| Compound | Symmetry | Case | Theory | Remark | Result | experimental value |
|---|---|---|---|---|---|---|
| trigonal ordered Al₀.₂₅Ga₀.₇₅N | P3m1, #156 | -2.25% uniaxial strain along [11-20], other dimensions held | PBEsol | - | average nearest-neighbor distance ⟨dNN⟩ 1.909 Å; shortest Ga–X distance (X in the first shell) 1.920 Å; maximum first-shell Ga–neighbour separation r_max 1.949 Å | - |
| orthorhombic ordered Ge₀.₂₅Si₀.₇₅ | Fmm2, #42 | +2% biaxial strain in the (100) plane | Tersoff (force field) | - | cell volume per atom 22.6 Å3/atom | - |
| orthorhombic Ga₂AlAs₃ | Imm2, #44 | -1.6% biaxial strain in the (001) plane | PBE+D3(BJ) | - | computed direct gap Eg,dir 0.916 eV | - |
| delafossite YCuO₂ | R3̄m, #166 | +1% uniaxial strain along [0001] | SevenNet-0 (machine-learned potential) | - | lowest optical phonon frequency at Γ (imaginary shown as negative) 118.6 cm-1 | - |
| cubic YLu₃Ni₄Sb₄ | P4̄3m, #215 | at 12 GPa | r2SCAN | doubtful | lowest optical phonon frequency at Γ (imaginary shown as negative) 95.62 cm-1 | - |
| tetragonal Ba₂FeSnO₆ | P4/mmm, #123 | - | PBEsol | - | heat of formation -2.13 eV per atom | - |
| trigonal YScInN₃ | P3m1, #156 | - | PBE | - | me* 0.47 m_0 | - |
| Ruddlesden-Popper Ba₂ZrO₄ | - | - | PBE | - | cell volume per atom 17.3 Å3/atom | volume 17.16 Å³/atom (diffraction) |
| wurtzite SiGe | P63mc | - | PBEsol | - | computed band gap Eg 0.35 eV | Si0.5Ge0.5 (alloy, amorphous): optical gap 1.45 eV (film, hydrogenated a-Si,Ge:H, about 50 at.% Ge, glow discharge, Tauc plot) |
| Sn2GeSiO8 | Pmmm | +1.5% shear strain between [010] and [100] | PBEsol | - | mh* (harmonic average over directions) 1.643 m_0; E_strain 0.957 meV/atom; shear stress 1.962 GPa | - |
| Sn5Zn3S7Se | P3m1 | on the lattice of Cd5Zn3S7Se | PBE | doubtful: the gap is so narrow that the bands may be crossed or inverted | computed direct gap Eg,dir 0.114 eV | - |
| trigonal SnGe₂SeTe₂ | P3m1, #156 | - | HSE06@PBE | - | computed direct gap Eg,dir 0.525 eV | - |
| tetragonal ordered Nb₄NiSn₀.₅Si₀.₅ | P422, #89 | - | RPBE | doubtful: it includes the strain energy of another functional's geometry | heat of formation -0.15 eV per atom | - |
| CuO | P63mc | - | PBE+D4 | - | mean density of states in a window of roughly ±0.4 eV centred on EF 1.107 states/eV per atom; near-EF spin polarization -8.66 % | - |
| hexagonal CoCu | P6̄m2, #187 | +0.8% biaxial strain in the (10-10) plane | WC | - | net spin moment 0.80 μB per atom | - |
| orthorhombic TaTiGe₂Si₂ | F222, #22 | - | LAK | doubtful: it includes the strain energy of another functional's geometry | heat of formation -0.25 eV per atom | - |